Formula; Symmetry; System; Functional; Result; experiment
zincblende beryllium polonide; -; compare: elements; RPBE; "GGA-RPBE atomic volume 26.25 Å3/atom; RPBE formation energy -0.050 eV/atom"; -
Li9Pd3Sr; No. 12; compare: elements; RPBE; "GGA-RPBE atomic volume 18.94 Å3/atom; RPBE formation energy -0.285 eV/atom"; -
PbTe3; No. 123; compare: mixture; RPBE; "GGA-RPBE atomic volume 35.33 Å3/atom; RPBE formation energy -0.131 eV/atom"; -
Zr4GaN2; Cmcm; compare: mixture; RPBE; "GGA-RPBE atomic volume 16.05 Å3/atom; RPBE formation energy -1.119 eV/atom"; -
Co3Fe2Mn; No. 123; compare: elements; RPBE; "GGA-RPBE atomic volume 12.02 Å3/atom; RPBE formation energy -0.097 eV/atom; largest magnetic moment on any atom in GGA-RPBE 3.18 μB"; -
uranium dodecaboride (UB12); No. 225; compare: elements; RPBE; "GGA-RPBE atomic volume 8.08 Å3/atom; RPBE formation energy -0.274 eV/atom; largest magnetic moment on any atom in GGA-RPBE 0.00 μB"; volume 8.01 Å³/atom (diffraction), formation enthalpy -103.5 kcal/mol, or -0.3452 eV/atom (298 K)
PSb3Sn2Zn2; No. 5; compare: elements; RPBE; "GGA-RPBE atomic volume 31.09 Å3/atom; RPBE formation energy -0.099 eV/atom"; -
Cu2O4Sc; No. 15; compare: mixture; RPBE; "GGA-RPBE atomic volume 10.53 Å3/atom; RPBE formation energy -1.402 eV/atom; largest magnetic moment on any atom in GGA-RPBE 0.42 μB"; -
Ge3Ni2Y; No. 139; compare: mixture; RPBE; "GGA-RPBE atomic volume 17.22 Å3/atom; RPBE formation energy -0.547 eV/atom"; -
Hf4N4Ta; No. 87; compare: mixture; RPBE; "GGA-RPBE atomic volume 12.90 Å3/atom; RPBE formation energy -1.268 eV/atom"; -
L12 titanium trialuminide; -; compare: structure; RPBE; "GGA-RPBE atomic volume 16.11 Å3/atom; RPBE formation energy -0.360 eV/atom"; TiAl3 (I4/mmm): formation enthalpy -148 kJ/mol (at 298 K, by direct reaction calorimetry)
ScTi15N8; Imm2; compare: mixture; RPBE; "GGA-RPBE atomic volume 12.84 Å3/atom; RPBE formation energy -1.170 eV/atom"; -
CoCuZr4; No. 124; compare: mixture; RPBE; "GGA-RPBE atomic volume 19.31 Å3/atom; RPBE formation energy -0.191 eV/atom; largest magnetic moment on any atom in GGA-RPBE 0.00 μB"; -
Ce4Ni3Pt; No. 25; compare: mixture; RPBE; "GGA-RPBE atomic volume 22.20 Å3/atom; RPBE formation energy -0.518 eV/atom; largest magnetic moment on any atom in GGA-RPBE 0.56 μB"; -
GaMg16Ra2; No. 160; compare: mixture; RPBE; "GGA-RPBE atomic volume 27.85 Å3/atom; RPBE formation energy -0.042 eV/atom"; -
GeLaMgSi; No. 141; compare: mixture; RPBE; "GGA-RPBE atomic volume 22.80 Å3/atom; RPBE formation energy -0.602 eV/atom"; -